Compound & Space group & Case & Theory & Computed band gap [eV] & observed \\
\hline
B2 ruthenium monoaluminide & Pm3̄m & +1% biaxial strain in the (110) plane & DFT-HSE06 & 0.00 & unstrained RuAl (Pm-3m): band gap 0 eV (metallic, no gap) \\
Ta₂Mn & I4/mmm & - & DFT-PBEsol & 0.00 & - \\
CsRbMgCdP2 & Pmm2 & - & DD-r2SCANH & 1.95 & - \\
YNbO4 & P2/c & +2.4% uniaxial strain along [100], other dimensions held & HISS & 5.86 & unstrained YNbO4 (C2/c): band gap 4.1 eV \\
Ta₂Mo₄CrWN₄ & I4mm & - & DFT-PBEsol & 0.00 & - \\
Rb2K3LiO2Te & Pmm2 & - & SCAN+rVV10 & 1.11 & - \\
K2HSI & P21/m & - & DFT-HSE06 & 4.61 & - \\
W₂Ru & P4/mmm & - & DFT-r2SCAN & 0.00 & - \\
Ba2SrTl3S3Cl3 & Cm & - & DFT-HSE06 & 3.43 & - \\
CdPSeTe2 & C2/m & - & PBEsol+D3(BJ) & 0.31 & - \\
CaCuIn₅ & P4/mmm & - & DFT-HSE06 & 0.00 & - \\
delafossite PdCoO₂ & R3̄m & +0.75% uniaxial strain along [1-100] & DFT-r2SCAN & 0.00 & unstrained PdCoO2 (delafossite, R-3m): band gap 0 eV (metallic, no gap) \\